Mg1 Se4 Y2 [Fd-3m] by DFT-PBEsol -> volume 27.4 Å³ per atom
Ca1 Mo1 O6 Sr2 [Fm-3m] by DFT-PBE -> volume 14.4 Å³ per atom; vs experiment: Ca1 Mo1 O6 Sr2 (P21/c): volume 13.79 Å³/atom (diffraction)
Si3GeC4 [P-43m] by DFT-PBE -> volume 10.9 Å³ per atom
ZnCdSeS [Pm] by PET-OMat-S (machine-learned potential) -> volume 24.8 Å³ per atom
ordered Sc<sub>0.5</sub>In<sub>0.5</sub>N [C2/m] by r2SCAN+D3(BJ) -> volume 11.9 Å³ per atom
ordered Sr<sub>0.5</sub>Ca<sub>0.5</sub>Br<sub>0.5</sub>Cl<sub>1.5</sub> [R3m] by DFT-PBE -> volume 28.8 Å³ per atom
B3 AgBr by PET-MAD-S 1.6 (machine-learned potential) -> volume 30.5 Å³ per atom; vs experiment: AgBr (Fm-3m): volume 24.04 Å³/atom (diffraction)
LaMnCoGe [R3m] by DFT (LDA) -> volume 17.9 Å³ per atom
Ba1 Br1 Sb1 [Fdd2] by DFT-PBEsol -> volume 37.7 Å³ per atom
S3 W1 [P4/ncc] by r2SCAN+D3(BJ) -> volume 23.9 Å³ per atom
HfSiO4 [P21/c] by DFT-PBE -> volume 10.3 Å³ per atom; vs experiment: HfSiO4 (I41/amd): volume 10.73 Å³/atom (diffraction)
Cu4 Pt1 [R-3m] by MACE-MPA-0 (machine-learned potential) -> volume 13.0 Å³ per atom
ordered InSb<sub>0.5</sub>P<sub>0.5</sub> [P-4m2] by DFT-PBE -> volume 31.2 Å³ per atom
Al9 Nb2 Ta1 Ti4 [Pmmm] by DFT (LDA) -> volume 15.6 Å³ per atom
ordered Mg<sub>0.5</sub>Hg<sub>0.5</sub>O [C2] by DFT-PBEsol -> volume 14.4 Å³ per atom
Mo1 N2 Nb1 [P6<sub>3</sub>/mmc] by MACE-MPA-0 (machine-learned potential) -> volume 10.4 Å³ per atom